First-principles data

We ran r2SCAN on BaLaAl$_2$Ge$_2$ (space group P$\bar{3}$m1) and found that its density of states within about 0.4 eV of the Fermi level is 0.428 states/eV per atom. When cobalt monoaluminide(001) surface (space group P2$_1$3) (thickness t = 6.8 Å) is calculated with LDA (remark: doubtful: it includes the strain energy of another functional's geometry), the surface energy is 2.5 J/m2. When bromine at the selenium position (site 1 of 2) in Zn$_3$Se$_2$Te (space group P3m1) (on 1 of 8 sublattice sites) is calculated with r2SCAN, the substitution energy is 1.5 eV. When the (11-20) surface of Sr2RhZn (space group R3m) (4.3 Å film) is calculated with r2SCAN, the surface energy is 0.6 J/m2. When Ge$_3$O$_4$(010) surface (space group Pbam) (thickness t = 20.9 Å) is calculated with MACE-MPA-0 (machine-learned potential), the surface energy is 0.3 J/m2. When Ca$_2$GeS$_4$ (space group P2$_1$) is calculated with HISS, the calculated widest gap near the Fermi level is 4.111 eV and the calculated gap between filled and empty levels is 4.111 eV. When Zr2TiCu (space group P4/mmm) is calculated with HSE06, the density of states within about 0.2 eV of the Fermi level is 0.538 states/eV per atom and the mean Fermi velocity is 3.218 10⁵ m/s. We ran mBEEF on neutral tellurium on the lithium site (6-fold site) in Li$_2$MnTeO$_6$ (space group C2) (30-site supercell) and found that its net spin moment of the cell is 10 μB and its largest spin moment on one atom is 3.639 μB. We ran PBEsol on nickel at the cobalt position in TiNbMoCo (space group F$\bar{4}$3m) (on 1 of 8 sublattice sites) (remark: doubtful) and found that its net spin moment of the cell is 0.000 μB, its largest spin moment on one atom is 0.000 μB and its spin polarisation near the Fermi level is 5.61 %. When arsenic at the phosphorus position (site 1 of 2) in In$_2$Al$_2$NP$_3$ (space group Pmm2) (on 1 of 12 sublattice sites) is calculated with AM05 (remark: doubtful: it includes the strain energy of another functional's geometry), the substitution energy is 0.3 eV. When Cu$_2$Ru$_3$O$_8$(100) surface (space group C2/m) (thickness t = 9.4 Å) is calculated with r2SCAN, the surface energy is 0.4 J/m2. When Zr3TaSi2 (space group Fmm2) is calculated with r2SCAN, the density of states within about 0.4 eV of the Fermi level is 0.426 states/eV per atom. When ordered In$_{0.4}$Ga$_{0.2}$Al$_{0.4}$As(100) surface (space group C2) (thickness t = 9.2 Å) is calculated with optB88-vdW (remark: doubtful: it includes the strain energy of another functional's geometry), the surface energy is 0.9 J/m2. When carbon at the nitrogen position (site 3 of 5) in YSc$_7$N$_8$ (space group P4/mmm) (6.25% C doping) is calculated with HSE06 (remark: doubtful), the net spin moment of the cell is 0.333 μB and the largest spin moment on one atom is 0.158 μB. We ran r2SCAN on Ag2HgI4 (space group I-4) and found that its lattice constant a is 6.430 Å and its lattice constant c is 12.92 Å. Experiment gives it a = 6.29, c = 12.55 Å (powder). When Cu$_2$NiAsS$_4$ (space group I$\bar{4}$2m) is calculated with HSE06, the calculated band gap is 0.0 eV.